Relaxed structures from a DFT study of interstitial Au in BeO (P63mc)

They can include metastable forms and reference structures, such as a clean host or a free molecule. Learned potentials proposed many of the starting structures, and made any amorphous part.

A periodic cell (AuBe52O52, charge +2, net moment 1 μB), relaxed in r2SCAN with forces of up to 0.13 eV/Å left:
105
Lattice="6.7271 6.991 0 -2.6908 9.3213 0 4.0363 2.3303 8.741" pbc="T T T"
Be 1.364 3.889 0.001
Be -0.007 6.224 0.023
Be -1.326 8.549 0
Be 1.333 8.561 0.026
Be 0.04 10.863 0.002
Be 2.699 10.892 0.016
Be 5.401 10.886 0.011
Be 1.353 13.174 0.031
Be 4.052 13.185 0.029
Be 4.146 7.05 1.326
O 0.434 1.798 1.407
O 5.293 6.022 1.56
O 3.84 8.56 1.559
O 1.438 3.989 1.67
O 0.023 6.229 1.681
O 2.801 6.288 1.662
O -1.37 8.567 1.665
O 1.286 8.562 1.685
O 0.11 10.878 1.667
O 2.735 10.871 1.677
O 5.424 10.857 1.67
O 1.362 13.14 1.687
O 4.058 13.193 1.683
Be 2.72 3.087 2.215
Be 1.354 5.478 2.222
Be -0.039 7.773 2.217
Be -1.179 10.113 2.155
Be 1.389 10.118 2.221
Be 4.053 10.131 2.214
Be 6.849 10.232 2.156
Be 2.726 12.398 2.223
Be 5.401 12.428 2.21
Be 4.057 14.72 2.211
Be 4.042 5.233 2.316
Be 2.521 7.869 2.313
Au 5.834 8.03 2.587
O 5.391 12.416 3.85
O 2.7 3.097 3.869
O 4.03 5.391 3.891
O 1.362 5.454 3.85
O -0.027 7.77 3.859
O 2.65 7.784 3.886
O 8.078 7.777 3.876
O 1.354 10.094 3.867
O 4.049 10.06 3.859
O 6.76 10.099 3.876
O 2.704 12.412 3.868
O 4.009 14.764 3.857
Be 4.042 3.836 4.43
Be 1.384 3.907 4.403
Be 2.687 6.219 4.418
O 5.223 7.672 4.369
Be 1.297 8.551 4.426
Be 0.032 10.88 4.407
Be 2.702 10.866 4.399
Be 5.383 10.874 4.4
Be 4.05 13.188 4.395
Be 6.721 13.208 4.394
Be 5.366 15.522 4.407
Be 5.356 6.101 4.541
Be 3.927 8.567 4.549
Be 6.833 8.603 4.584
O 2.701 6.228 6.037
O 2.705 10.869 6.029
O 5.387 10.866 6.042
O 4.059 13.195 6.032
O 6.732 13.208 6.032
O 5.374 15.531 6.048
O 4.031 3.863 6.066
O 5.392 6.144 6.141
O 1.328 8.536 6.052
O 9.427 8.536 6.058
O 6.757 8.558 6.135
O 8.085 10.884 6.054
O 3.976 8.574 6.154
Be 1.378 10.082 6.55
Be 2.723 12.413 6.547
Be 8.079 12.461 6.545
Be 2.692 3.095 6.562
Be 4.024 5.432 6.588
Be 5.348 7.747 6.579
Be 8.093 7.739 6.583
Be 2.663 7.768 6.625
Be 4.034 10.116 6.615
Be 6.725 10.126 6.579
Be 5.397 12.425 6.567
Be 4.053 14.726 6.611
Be 6.72 14.754 6.58
O 4.032 5.471 8.19
O 5.372 7.768 8.232
O 8.07 7.753 8.22
O 6.727 10.1 8.216
O 2.741 12.404 8.165
O 5.414 12.424 8.222
O 8.085 12.472 8.195
O 6.732 14.766 8.235
O 8.115 17.065 8.198
O 6.743 5.424 8.251
O 2.691 7.764 8.259
O 4.05 10.108 8.253
O 9.405 10.082 8.279
Be 4.129 3.923 8.625
Be 6.683 8.52 8.614
Be 9.486 8.453 8.61
Be 8.038 10.976 8.607

A periodic cell (AuBe52O52, net moment 1 μB), relaxed in r2SCAN with forces of up to 0.16 eV/Å left:
105
Lattice="6.7271 6.991 0 -2.6908 9.3213 0 4.0363 2.3303 8.741" pbc="T T T"
O 0.448 1.825 1.421
O 5.401 5.759 1.399
O 3.638 8.826 1.406
O 3.986 3.848 1.63
O 1.388 3.997 1.632
O 0.004 6.241 1.627
O 2.691 6.259 1.588
O -1.364 8.56 1.611
O 1.256 8.565 1.63
O 0.087 10.872 1.642
O 5.402 10.887 1.617
O 2.681 10.98 1.639
O 4.096 13.162 1.641
Be 4.032 5.384 2.001
Be 2.616 7.844 2.006
Be 2.677 3.106 2.147
Be 1.354 5.495 2.143
Be -0.04 7.788 2.146
Au 5.482 7.843 2.092
Be -1.282 10.128 2.142
Be 4.012 10.158 2.133
Be 6.784 10.161 2.135
Be 4.042 14.729 2.133
Be 1.382 10.131 2.156
Be 5.407 12.422 2.152
Be 2.693 12.477 2.153
Be 4.142 7.08 3.459
O 2.689 3.134 3.813
O 1.328 5.459 3.817
O 4.033 5.531 3.825
O 0.007 7.786 3.809
O 2.747 7.764 3.825
O 8.071 7.785 3.821
O 1.363 10.111 3.817
O 4.029 10.146 3.835
O 6.727 10.106 3.817
O 5.393 12.44 3.812
O 2.684 12.482 3.817
O 4.053 14.76 3.837
Be 1.333 3.887 4.345
Be 4.028 3.885 4.347
Be 1.318 8.58 4.347
Be -0.001 10.894 4.341
Be 2.684 10.929 4.343
Be 5.394 10.904 4.346
Be 6.706 13.229 4.348
Be 5.396 15.555 4.348
Be 2.568 6.176 4.443
O 5.253 7.722 4.422
Be 6.722 8.558 4.382
Be 4.059 13.205 4.352
Be 5.53 6.127 4.577
Be 4.009 8.753 4.582
O 4.031 3.912 5.975
O 2.69 6.251 6.009
O 1.337 8.558 5.976
O 6.762 8.586 6.028
O 9.424 8.562 5.978
O 2.689 10.918 5.975
O 5.378 10.898 5.994
O 8.072 10.911 5.982
O 4.06 13.21 5.995
O 6.725 13.234 5.987
O 5.38 15.545 5.996
O 5.415 6.136 6.135
O 3.956 8.643 6.143
Be 2.686 3.125 6.514
Be 5.381 7.791 6.518
Be 8.074 7.783 6.519
Be 1.358 10.123 6.502
Be 6.725 10.123 6.521
Be 5.396 12.444 6.538
Be 2.703 12.452 6.511
Be 8.059 12.461 6.531
Be 6.723 14.784 6.536
Be 4.027 5.444 6.565
Be 2.655 7.808 6.592
Be 4.02 10.18 6.597
Be 4.075 14.732 6.604
O 8.041 7.764 8.131
O 6.695 10.113 8.132
O 9.42 10.118 8.134
O 2.727 12.434 8.124
O 8.077 12.497 8.127
O 8.115 17.092 8.111
O 6.738 5.434 8.22
O 4.022 5.492 8.155
O 2.683 7.79 8.205
O 5.374 7.794 8.172
O 4.037 10.144 8.208
O 5.404 12.453 8.183
O 6.73 14.794 8.18
Be 4.109 3.942 8.644
Be 9.429 8.497 8.627
Be 8.022 10.94 8.636
Be 5.384 6.248 8.722
Be 4.036 8.574 8.714
Be 6.72 8.569 8.656
Be 2.683 10.902 8.703
Be 5.374 10.91 8.715
Be 4.054 13.208 8.739
Be 6.738 13.244 8.729
Be 9.416 13.229 8.715
Be 5.381 15.544 8.717
Be 8.078 15.562 8.734

A periodic cell (AuBe52O52, charge -2, net moment 1 μB), relaxed in r2SCAN:
105
Lattice="6.7271 6.991 0 -2.6908 9.3213 0 4.0363 2.3303 8.741" pbc="T T T"
Be 0.026 6.242 0.037
Be -1.306 8.556 0.05
Be 1.362 8.565 0.044
Be 2.702 10.887 0.025
Be 0.004 10.9 0.092
Be 4.059 13.239 0.07
O 1.206 3.756 1.315
O 2.713 6.321 1.406
O 5.523 6.272 1.503
O 1.375 13.19 1.549
O 5.366 10.893 1.649
Be 4.11 5.514 1.718
O 0.054 6.21 1.69
O -1.295 8.539 1.682
O 6.732 8.544 1.651
O 1.366 8.554 1.686
O 4.051 8.554 1.674
O 0.01 10.882 1.699
O 2.694 10.889 1.686
O 4.055 13.23 1.702
Be 1.448 5.325 1.846
Be 6.733 10.116 2.115
Be 2.715 7.75 2.179
Be 0.044 7.761 2.236
Be 5.411 7.773 2.187
Be -1.315 10.13 2.198
Be 1.342 10.126 2.22
Be 4.05 10.11 2.189
Be 2.675 12.449 2.202
Be 5.415 12.435 2.213
Be 4.066 14.783 2.212
Be 2.634 3.341 2.312
O 2.113 4.678 2.994
Au 3.947 5.472 3.813
O 6.788 10.188 3.802
O 0.004 7.823 3.883
O 2.679 7.815 3.876
O 8.088 7.772 3.858
O 5.487 7.882 3.858
O 1.401 10.052 3.877
O 4.088 10.1 3.85
O 2.736 12.36 3.866
O 5.356 12.466 3.866
O 4.153 14.787 3.872
O 2.817 2.86 3.982
Be 1.455 4.099 4.277
Be 1.353 8.565 4.405
Be 4.083 8.552 4.38
Be 6.809 8.669 4.363
Be 0.034 10.766 4.438
Be 2.752 10.826 4.388
Be 5.439 10.917 4.369
Be 4.005 13.219 4.395
Be 5.428 15.581 4.397
Be 5.636 6.367 4.487
Be 4.056 3.53 4.6
O 1.12 5.669 4.638
Be 6.539 13.331 4.564
Be 2.39 6.459 4.745
O 4.063 8.584 6.037
O 6.765 8.61 6.027
O 5.398 10.923 6.032
O 3.986 13.209 6.045
O 5.396 15.59 6.045
O 5.503 6.297 6.11
O 1.355 8.561 6.066
O 8.118 10.848 6.098
O 2.736 10.853 6.05
O 6.755 17.812 6.092
O 4.068 3.729 6.167
O 6.498 13.345 6.245
O 2.659 6.376 6.287
Be 4.015 5.435 6.365
Be 7.975 12.476 6.372
Be 6.769 10.168 6.542
Be 2.673 3.089 6.603
Be 5.415 7.826 6.554
Be 8.084 7.791 6.561
Be 1.383 10.097 6.584
Be 4.084 10.117 6.575
Be 2.717 12.398 6.647
Be 4.078 14.76 6.57
Be 2.715 7.865 6.684
Be 5.305 12.46 6.66
Be 6.713 14.829 6.651
O 3.996 5.398 8.097
O 6.77 5.412 8.165
O 5.379 7.81 8.161
O 8.096 7.781 8.192
O 4.069 10.115 8.235
O 9.41 10.114 8.226
O 6.725 10.168 8.168
O 8.135 17.099 8.208
O 2.716 7.838 8.299
O 2.72 12.423 8.273
O 5.355 12.432 8.293
O 8.041 12.45 8.256
O 6.771 14.807 8.264
Be 5.34 6.153 8.548
Be 6.729 8.621 8.6
Be 4.037 3.906 8.728
Be 9.497 8.586 8.666
Be 8.073 10.919 8.735
Be 9.413 13.199 8.686
Be 5.385 15.508 8.711

A periodic cell (AuBe52O52, charge -4, net moment 1 μB), relaxed in r2SCAN with forces of up to 0.27 eV/Å left:
105
Lattice="6.7271 6.991 0 -2.6908 9.3213 0 4.0363 2.3303 8.741" pbc="T T T"
Be 4.037 8.6 0.002
Be 0.023 6.247 0.051
Be -1.309 8.56 0.108
Be 1.369 8.567 0.064
Be -0.01 10.901 0.092
Be 2.7 10.902 0.061
Be 4.043 13.259 0.105
O 1.195 3.779 1.312
O 2.698 6.322 1.378
O 5.514 6.333 1.414
O 1.289 13.126 1.42
Be 4.116 5.493 1.691
O 0.052 6.212 1.698
O -1.193 8.603 1.663
O 1.401 8.554 1.692
O 4.059 8.569 1.676
O 6.731 8.557 1.655
O 0.009 10.905 1.701
O 2.679 10.899 1.706
O 5.353 10.911 1.67
O 4.008 13.224 1.723
Be 1.469 5.33 1.853
Be 6.727 10.127 2.105
Be 2.752 7.722 2.218
Be 0.029 7.79 2.222
Be 5.407 7.766 2.183
Be -1.312 10.097 2.183
Be 1.348 10.131 2.224
Be 4.036 10.128 2.198
Be 5.384 12.467 2.222
Be 2.635 3.329 2.253
Be 2.583 12.557 2.288
Be 3.43 14.604 2.49
O 2.183 4.667 2.97
Au 4.075 5.43 3.761
O 6.817 10.205 3.795
O 0.02 7.825 3.885
O 8.106 7.775 3.865
O 2.657 7.889 3.897
O 5.537 7.907 3.87
O 1.383 10.051 3.888
O 4.118 10.065 3.863
O 2.798 12.225 3.94
O 5.372 12.464 3.877
O 4.198 14.784 3.945
O 2.814 2.864 4.006
Be 1.532 4.113 4.253
Be 4.096 8.512 4.377
Be 1.349 8.566 4.415
Be 6.842 8.687 4.353
Be 0.042 10.774 4.443
Be 2.77 10.753 4.415
Be 5.454 10.91 4.358
Be 4 13.195 4.427
Be 5.45 15.581 4.381
Be 5.659 6.394 4.51
Be 6.575 13.33 4.535
Be 4.111 3.514 4.583
O 1.171 5.691 4.605
Be 2.52 6.444 4.697
O 4.068 8.576 6.048
O 6.771 8.623 6.024
O 5.407 10.918 6.032
O 5.412 15.586 6.048
Be 3.995 5.446 6.075
O 5.518 6.317 6.116
O 1.352 8.566 6.077
O 2.745 10.822 6.077
O 8.122 10.866 6.091
O 3.997 13.19 6.067
O 6.758 17.812 6.099
O 4.078 3.706 6.177
O 6.519 13.331 6.22
O 2.638 6.386 6.309
Be 7.994 12.497 6.297
Be 8.087 7.791 6.548
Be 6.782 10.178 6.542
Be 2.683 3.108 6.592
Be 5.413 7.83 6.561
Be 1.388 10.092 6.601
Be 4.092 10.105 6.593
Be 4.069 14.753 6.551
Be 6.727 14.819 6.644
Be 2.707 7.86 6.696
Be 2.713 12.387 6.659
Be 5.322 12.456 6.662
O 3.968 5.397 8.146
O 6.733 5.398 8.131
O 5.372 7.813 8.157
O 8.086 7.786 8.156
O 4.082 10.115 8.238
O 9.398 10.133 8.201
O 6.728 10.175 8.162
O 6.77 14.805 8.244
O 8.135 17.099 8.208
O 2.705 7.851 8.319
O 2.713 12.422 8.273
O 5.352 12.437 8.293
O 8.027 12.458 8.296
Be 5.3 6.143 8.534
Be 6.725 8.621 8.588
Be 9.503 8.606 8.631
Be 5.357 15.495 8.64
Be 4.027 3.922 8.724
Be 9.41 13.194 8.681
